VPb₂O₄ (I4/mmm) / r²SCAN / crystallographic density Dx: 9.287 g cm⁻³ / mean nearest-neighbor separation: 2.122 Å / a-axis length: 3.799 Å / lattice parameter c: 13.11 Å / average distance from the Pb site to its 9 nearest neighbors: 2.698 Å
Ta3Sn (Pm-3n), -1.2% biaxial strain in the (001) plane / r²SCAN / crystallographic density Dx: 15.01 g cm⁻³ / mean nearest-neighbor separation: 2.694 Å / shortest bond length from Sn to its first coordination sphere: 2.931 Å / first-shell Sn bond distance (max.): 2.971 Å / strain perpendicular to the (001) plane: 1.034 %
ZrAuCuSn (F-43m) / r²SCAN / crystallographic density Dx: 10.60 g cm⁻³ / mean nearest-neighbor separation: 2.882 Å / a-axis length: 6.656 Å / average distance from the Au site to its 8 nearest neighbors: 2.882 Å
GaNi₂Ag (P4/mmm) / r²SCAN / crystallographic density Dx: 9.564 g cm⁻³ / mean nearest-neighbor separation: 2.588 Å / a-axis length: 3.844 Å / lattice parameter c: 3.466 Å / average distance from the Ag site to its 12 nearest neighbors: 2.631 Å
Mg₂Ba₂As₂O (P6₃/mmc) / r²SCAN / crystallographic density Dx: 4.645 g cm⁻³ / mean nearest-neighbor separation: 2.496 Å / a-axis length: 4.545 Å / lattice parameter c: 19.55 Å / average distance from the As site to its 3 nearest neighbors: 2.723 Å
AgK₂OBr (P4/mmm) / GGA-PBEsol / crystallographic density Dx: 3.885 g cm⁻³ / mean nearest-neighbor separation: 2.580 Å / a-axis length: 5.459 Å / lattice parameter c: 4.044 Å / average distance from the Ag site to its 2 nearest neighbors: 2.022 Å
SnMgPbTe₃ (Imm2) / GGA-PBEsol / crystallographic density Dx: 6.694 g cm⁻³ / mean nearest-neighbor separation: 3.037 Å / a-axis length: 4.400 Å / b-axis lattice constant: 6.281 Å / lattice parameter c: 13.16 Å / average distance from the Mg site to its 6 nearest neighbors: 3.032 Å
Rb2SiH6 (Fm-3m) / r²SCAN / crystallographic density Dx: 2.553 g cm⁻³ / mean nearest-neighbor separation: 1.893 Å / a-axis length: 8.110 Å / average nearest-neighbor distance around Rb (CN = 12): 2.898 Å; vs measured: a = 8.157 Å (powder X-ray diffraction)